Computed values

compound & symmetry & system & experiment & method & remark & volume per atom [Å³ per atom] \\
\hline
tetragonal CrW$_3$Cu$_4$Al$_4$ & I4mm, #107 & - & - & HSE06 & - & 13.9 \\
orthorhombic KMg$_3$ZnPAs$_2$ & Pmm2, #25 & - & - & vdW-DF3-opt1 & - & 23.0 \\
trigonal Pb$_4$CGe$_3$ & P3m1, #156 & - & - & PET-OMAD-S (machine-learned potential) & - & 26.3 \\
BAl3Sb4 & R3m & at 1 GPa & - & r2SCAN & - & 26.3 \\
RbGeSbI6 & P312 & - & - & PBEsol & - & 45.3 \\
Rb3Cd2Cl7 & I4/mmm & - & - & HISS+SOC & - & 30.1 \\
rhombohedral KNbO$_3$ & - & +0.5% uniaxial strain parallel to [1$\bar{1}$00] & unstrained KNbO3 (P4mm): volume 12.98 Å³/atom (diffraction) & PET-OMAD-S+D3(BJ) (machine-learned potential) & doubtful: the cells may differ in a second way, such as a distortion that only some of them made, so their differences needn't come from the stated change & 12.6 \\
orthorhombic In$_4$N$_2$AsSb & Pmm2, #25 & - & - & PBEsol & - & 22.3 \\
Sc2InAlN4 & P4mm & - & - & MACE-MPA-0 (machine-learned potential) & - & 11.3 \\
Ta2WCO2 & Amm2 & - & - & PET-MAD-S 1.6 (machine-learned potential) & - & 10.9 \\
As1 Na2 Se4 Tl1 & I-42m & - & - & PBEsol & - & 28.1 \\
SeO2 & P212121 & - & SeO2 (P42/mbc): volume 14.58 Å³/atom (139 K, diffraction) & LDA & - & 12.9 \\
monoclinic Pt$_2$Ge$_2$TeS & P2$_1$, #4 & - & - & vdW-DF3-opt2 & - & 19.1 \\
Cd4Hg2Se2TeS3 & C2 & - & - & HSE06 & - & 28.3 \\
monoclinic MnPd$_2$ & C2/m, #12 & - & - & HSE06 & not the ground state & 15.4 \\
tetragonal LaAg$_2$Al$_2$ & I4/mmm, #139 & (110) plane strained biaxially by +1.5% & - & SCAN+rVV10 & - & 21.2 \\
rhombohedral Ga$_4$C$_3$ & R$\bar{3}$m, #166 & (0001) plane strained biaxially by +1.6% & - & PET-OMat-S (machine-learned potential) & - & 13.0 \\
rhombohedral MgSiSe$_3$ & R$\bar{3}$, #148 & - & - & r2SCAN+D3(BJ) & - & 20.9 \\
orthorhombic Mg$_5$Y & Cmmm, #65 & - & - & PBEsol & - & 24.0 \\
orthorhombic In$_2$Ga$_2$PAs$_3$ & Pmm2, #25 & - & - & PET-OMAD-S (machine-learned potential) & - & 24.7 \\
KRb3Sr4Bi3As & I4mm, tetragonal & - & - & Hartree-Fock+SOC & - & 50.9 \\
rhombohedral K$_4$CdP$_2$ & R$\bar{3}$m, #166 & - & - & PET-OMAD-S (machine-learned potential) & - & 35.0 \\
orthorhombic V$_5$Au & Cmmm, #65 & - & - & PET-MAD-S 1.6 (machine-learned potential) & - & 13.9 \\
CsNa2InCl6 & R3 & - & - & PBEsol & - & 28.4 \\